formula & symmetry & case & measured & functional & computed E$_g$ (direct) [eV] \\
\hline
BN & P-6m2 & two-dimensional (2D) nanosheet, number of layers: 1 & BN (hexagonal (h-BN), P63/mmc): smallest direct gap = 6.4 eV (film, 300 K, photocurrent spectroscopy) & LDA & 4.535 \\
ordered Ga$_{0.5}$Al$_{0.5}$Sb (010) surface & Cm & 4.4-Å-thick slab & - & HSE06@PBE & 1.899 \\
MgGeAs$_2$ (010) surface & Pna2$_1$ & 4.2-Å-thick slab & - & HSE06@PBE & 1.952 \\
Sb4S3Te3 & Cm & sheet, 2 layers & - & PBE+D3(BJ) & 0.352 \\